Calculated properties

According to DFT-r2SCAN, Zn₂Ni₄TiGe in No. 123 (P4/mmm order with 33% unlike pairs) has a mean density of states in a window of roughly ±0.4 eV centred on EF of 0.640 states/eV per atom and an energy relative to the P4/mmm ordering with 100% unlike pairs of -47.42 meV atom⁻¹.
At the DFT-PBEsol level, PbCuHf in No. 62 (+2% biaxial strain in the (100) plane, other dimensions held) shows a mean density of states in a window of roughly ±0.4 eV centred on EF of 0.540 states/eV per atom, an energy difference ΔE with respect to the unstrained lattice of 9.811 meV atom⁻¹ and a mean in-plane stress (negative in compression) of 4.088 GPa.
According to r2SCAN+D3(BJ), Ti₃C₂As in No. 194 has a mean density of states in a window of roughly ±0.4 eV centred on EF of 0.412 states/eV per atom.
At the DFT-r2SCAN level, Co₆Mo₇ in No. 166 (+4.5% uniaxial strain along [1-100]) shows a mean density of states in a window of roughly ±0.4 eV centred on EF of 0.983 states/eV per atom, an energy difference ΔE with respect to the unstrained lattice of 23.30 meV atom⁻¹ and a uniaxial stress (tension positive) of 13.42 GPa.
According to DFT-HSE06, Al₃Cu₆NbTi₂ in No. 123 (-1.5% biaxial strain in the (001) plane, other dimensions held) has a mean density of states in a window of roughly ±0.4 eV centred on EF of 0.378 states/eV per atom, a spin polarization P close to the Fermi level of 2.46 %, a highest spin moment of any atom of 0.847 Bohr magnetons, an energy difference ΔE with respect to the unstrained lattice of 5.588 meV atom⁻¹ and a mean in-plane stress (negative in compression) of -4.605 GPa.
According to DFT-r2SCAN, IrTaSi in No. 62 has a mean density of states in a window of roughly ±0.4 eV centred on EF of 0.266 states/eV per atom, a modulus of rigidity (Hill average) of 139.6 GPa, a Hill Young's modulus EH of 358.9 GPa, a Poisson's ratio (Voigt–Reuss–Hill average) of 0.285, an aggregate compressional wave velocity VP of 5.540 km s⁻¹ and a transverse wave speed cT in a polycrystalline solid of 3.036 km s⁻¹.
According to DFT-HSE06, Al₃B₃Sb₄As₂ in No. 156 has a mean density of states in a window of roughly ±0.4 eV centred on EF of 0.029 states/eV per atom.
At the DFT-PBEsol level, AlB2-type CrB2 in P6/mmm shows a mean density of states in a window of roughly ±0.4 eV centred on EF of 0.681 states/eV per atom and a highest spin moment of any atom of 1.127 Bohr magnetons. Measurements on it find an ordered moment of 0.5 μB (hexagonal C32 (AlB2-type), single crystal, for Cr, neutron scattering).
At the DFT-r2SCAN level, Sn₄Se₅Te₃ in No. 156 shows a mean density of states in a window of roughly ±0.4 eV centred on EF of 0.447 states/eV per atom.
According to DFT-PBEsol, Sc5Hf3N8 in R-3m has a mean density of states in a window of roughly ±0.4 eV centred on EF of 0.200 states/eV per atom.
According to WC, Ni₆PdPt₂Fe₃ in No. 25 has a mean density of states in a window of roughly ±0.4 eV centred on EF of 0.885 states/eV per atom, a spin polarization P close to the Fermi level of -57.95 % and a highest spin moment of any atom of 3.071 Bohr magnetons.
According to HSE12s, Ga₅Ir₂ in No. 15 has a mean density of states in a window of roughly ±0.4 eV centred on EF of 0.138 states/eV per atom.